Computed values

At the GGA-PBEsol level, Mo5Nb3 in Cmmm, orthorhombic shows a mean atomic volume of 16.1 Å^3/atom.
According to r²SCAN, t-O2Zr (+1% biaxial strain parallel to (100)) has a mean atomic volume of 11.4 Å^3/atom. In the lab, unstrained O2Zr (P42/nmc) shows a volume of 11.16 Å³/atom (diffraction).
According to r2SCAN-L, B3InN3P in R3m, rhombohedral has a mean atomic volume of 9.7 Å^3/atom.
At the SevenNet-l3i5 (machine-learned potential) level, C2Co4CuFeSc2 in I4/mmm, tetragonal (under 4 GPa pressure) shows a mean atomic volume of 11.1 Å^3/atom.
According to WC, AuInY in P-62m, hexagonal has a mean atomic volume of 22.3 Å^3/atom. In experiments on AuInY (P-62m), the volume is 22.24 Å³/atom (diffraction).
At the PET-OMat-S (machine-learned potential) level, ordered BaS0.5Se0.5 in R-3m, rhombohedral shows a mean atomic volume of 35.5 Å^3/atom.
At the PET-OMat-S (machine-learned potential) level, Ga4SiGeTe2 in I-4 shows a mean atomic volume of 27.2 Å^3/atom.
According to HSE06+D3(BJ), As4S5 in P21/m, monoclinic has a mean atomic volume of 23.6 Å^3/atom. Experimentally, it has a volume of 25.17 Å³/atom (diffraction).